Computed values

We ran hybrid DFT (HSE06) on ScAu2Sn (space group P4/mmm) and found that its calculated energy gap is 0.00 eV.

We ran AM05 on TaNb3AsP3 (space group Cm) and found that its calculated energy gap is 0.00 eV.

We ran hybrid DFT (HSE06) on chalcopyrite magnesium silicon nitride and found that its calculated energy gap is 4.75 eV. As measured, MgSiN2 (wurtzite-type superstructure, orthorhombic, Pna21) has a band gap of 5.6 eV (powder, X-ray absorption and emission spectroscopy).

When Cs2NaTaTe4 (space group I-42m) is calculated with hybrid DFT (HSE06), the calculated energy gap is 2.07 eV.

When NiPSe3 (space group C2/m) (+3.6% biaxial strain in the (001) plane, other dimensions held) is calculated with DFT (r2SCAN) (remark: not the ground state), the calculated energy gap is 0.53 eV. In experiments on unstrained NiPSe3 (C2/m), the optical gap is 1.2 eV.

We ran HSE06+D3(BJ) on BiSc3S2Te4 (space group R3m) and found that its calculated energy gap is 1.08 eV.

We ran hybrid DFT (HSE06) on ordered MgTe0.75Se0.25 (space group Amm2) and found that its calculated energy gap is 2.76 eV.

We ran r²SCAN+rVV10 on ordered TlI0.5Cl0.5 (space group Amm2) (+1% equibiaxial strain in (001)) and found that its calculated energy gap is 2.02 eV.

We ran hybrid DFT (HSE06) on tetradymite Bi2Te2S (shear strain of +1.12% between the [1-100] and [0001] directions) and found that its calculated energy gap is 0.74 eV. When unstrained Bi2Te2S (R-3m) is measured, the band gap is 0.22 eV (polycrystal, from the Seebeck coefficient against temperature).

When SnHg4Se5 (space group I-4) (on the lattice of SnCd4Se5) is calculated with hybrid DFT (HSE06), the calculated energy gap is 1.12 eV.

When Cu2InAlS4 (space group I-42m) is calculated with PBE0, the calculated energy gap is 2.49 eV.

We ran hybrid DFT (HSE06) on rock-salt calcium telluride (+1.5% equibiaxial strain in (110)) and found that its calculated energy gap is 2.33 eV. When unstrained CaTe (Fm-3m) is measured, the optical gap is 4.1 eV.